Simulation summary

1. monoclinic Pb₆S₅Te [P2/m]: hybrid DFT (HSE06) calculated smallest direct gap 0.711 eV
2. tetragonal W₄Mn [I4/m]: DFT (r2SCAN) net magnetic moment 0.4 μB/atom
3. RbCaSb, (100) film, about 11 Å thick, with Sr for the outermost Ca: HSEsol ionization energy 3.2 eV
4. Ge2SeTe [Pmc21], sheet, 3 layers: GW (G0W0@r2SCAN) (remark: doubtful: the cells may differ in a second way, such as a distortion that only some of them made, so their differences needn't come from the stated change) calculated smallest direct gap 0.646 eV
5. tetragonal CaIr₂SiGe [I4mm], neutral vacancy on the calcium sublattice (V_Ca), 25-site supercell: DFT (r2SCAN) mean outward shift of the defect site's first shell of neighbours -0.002 Å, largest shift of a host atom 0.058 Å
6. trigonal Zr₂Pd₄ZnAl [P3̄m1]: DFT (PBEsol) (remark: without LO-TO splitting) highest zone-center phonon frequency 320 cm-1
7. monoclinic CaMg₅Se₆ [C2/m], neutral vacancy on the selenium sublattice (V_Se) (site 1 of 2), vs. pure elements, 36 atoms/cell: r2SCAN+SOC (remark: doubtful: it includes the strain energy of another functional's geometry) formation energy 4.6 eV
8. NpIr2Si2 [Cmme]: DFT (LDA) (remark: not the ground state) density of states within about 0.4 eV of the Fermi level 1.724 states/eV per atom, spin polarisation near the Fermi level 69.46 %, largest spin moment on one atom 3.292 μB
9. rhombohedral SrMgAgZn [R3m]: DFT (r2SCAN) lattice constant a 4.689 Å, lattice constant c 16.36 Å, density 4.562 g/cm³, mean distance to the nearest neighbour 2.849 Å, shortest distance between two atoms 2.737 Å
10. TiSi2-type RuAl₂, phosphorus on the aluminum site (P_Al), substituted fraction x = 1/32: hybrid DFT (HSE06) calculated widest gap near the Fermi level 0.665 eV, calculated gap between filled and empty levels 0.000 eV; vs measured: undoped RuAl2 (Fddd): band gap = 0.3 eV (polycrystal, 95% dense, Arrhenius fit of resistivity above 500 K)
11. tetragonal W₂RuPt [I4/mmm], (100)-oriented surface, 3.9 Å thick film: hybrid DFT (HSE06) (remark: doubtful: it includes the strain energy of another functional's geometry) surface energy 3.3 J/m2
12. MgPd5Zn2 [I4/mmm]: DFT (PBEsol) elastic constant C33 184.5 GPa, elastic constant C44 95.71 GPa, Poisson's ratio (Hill average) 0.331, longitudinal speed of sound in a polycrystal 4.877 km/s, transverse speed of sound in a polycrystal 2.450 km/s, elastic Debye temperature 336.8 K